Within rVV10, Nb₂S₇Ta₂Te (Pm, monoclinic) is found to have a volume per atom of 21.3 Å³ per atom.
Within DFT (LDA), BCl₅GeH₃NSi (P2₁/m, monoclinic) is found to have a volume per atom of 17.9 Å³ per atom.
Se₃TeTi₂ (P3m1, trigonal) was studied in r2SCAN+rVV10, where its volume per atom equals 23.9 Å³ per atom.
Within DFT-r2SCAN, Nb2PtPd3 (Pmm2) (-1.5% biaxial strain in the (100) plane) is found to have a volume per atom of 15.4 Å³ per atom.
Cd₄OS₃ (Pmn2₁, orthorhombic) (-3% uniaxial strain along [100]) was studied in DFT-r2SCAN, where its volume per atom equals 22.7 Å³ per atom.
AlFeSe₄Sr (P4/nbm, tetragonal) (at 1 GPa) was studied in rSCAN, where its volume per atom equals 26.2 Å³ per atom.
Within DFT-PBEsol, Co₂MoPt (I4/mmm, tetragonal) (at 10 GPa) is found to have a volume per atom of 12.2 Å³ per atom.
Within GFN1-xTB (tight binding), Bi₃SbSe₂Te₄ (Pm, monoclinic) (+2% biaxial strain in the (010) plane) is found to have a volume per atom of 29.5 Å³ per atom.
Measurements on Se2Sn (P-3m1) find a volume of 25.73 Å³/atom (diffraction). Within HSE06+D3(BJ), 1T-Se₂Sn is found to have a volume per atom of 24.6 Å³ per atom.
When Au5Mn2 (C2/m) is measured, the volume is 16.67 Å³/atom (diffraction). Within DFT-PBEsol, Au₅Mn₂ (C2/m, monoclinic) (spins alternating (010) planes) is found to have a volume per atom of 16.5 Å³ per atom.
When unstrained Bi2Se2Te (R-3m) is measured, the volume is 29.43 Å³/atom (diffraction). Within HSE06+D3, skippenite (Bi₂Se₂Te) (R3̄m, rhombohedral) (+1.5% biaxial strain in the (11-20) plane) is found to have a volume per atom of 31.6 Å³ per atom.
Ag₂Si₂Y (I4/mmm, tetragonal) was studied in SCAN+rVV10, where its volume per atom equals 17.9 Å³ per atom.
C₃Si (Pmma, orthorhombic) was studied in Tersoff (force field) (remark: doubtful: it relaxed to a cell whose proportions differ from the given one's by over 8%), where its volume per atom equals 8.8 Å³ per atom.
Within DFT-r2SCAN, MoNi₂Ru₃ (Amm2, orthorhombic) (+2% uniaxial strain along [100]) is found to have a volume per atom of 13.1 Å³ per atom.
AlCo₂Zr (P4/mmm, tetragonal) (P4/mmm order with 67% unlike pairs) was studied in DFT-r2SCAN (remark: doubtful), where its volume per atom equals 13.9 Å³ per atom.
Within DFT-r2SCAN, LaAlRu2O6 (R3) is found to have a volume per atom of 11.1 Å³ per atom.
Within PET-OMAD-S (machine-learned potential), Ga₂In₂PSb₃ (P3m1, trigonal) (at 6 GPa) is found to have a volume per atom of 26.4 Å³ per atom.
AgAl₃InRu₂ (Amm2, orthorhombic) was studied in DFT-PBEsol, where its volume per atom equals 15.3 Å³ per atom.
C₂SiV (R3m, rhombohedral) was studied in r2SCAN-L, where its volume per atom equals 11.0 Å³ per atom.
Within CAM-B3LYP, GaNi₂O₆Sb (R3, rhombohedral) is found to have a volume per atom of 10.3 Å³ per atom.
Within DFT-PBEsol, IrNiSi (P4/nmm, tetragonal) (at 3 GPa) is found to have a volume per atom of 12.1 Å³ per atom.
AgAlIrTa (F4̄3m, cubic) was studied in MACE-MPA-0 (machine-learned potential), where its volume per atom equals 16.2 Å³ per atom.
Within MACE-MPA-0 (machine-learned potential), Ag₂PdY₃ (P4/mmm, tetragonal) is found to have a volume per atom of 23.5 Å³ per atom.
GaIn₄N₅ (I4/m, tetragonal) was studied in DFT-r2SCAN, where its volume per atom equals 12.1 Å³ per atom.